C56H62Si2 (P-1): theory against experiment

### Volume
| source | value | notes |
|---|---|---|
| rVV10 | 8.947 Å³/atom | calculated |
| experiment | 9.25 Å³/atom | 100 K, diffraction |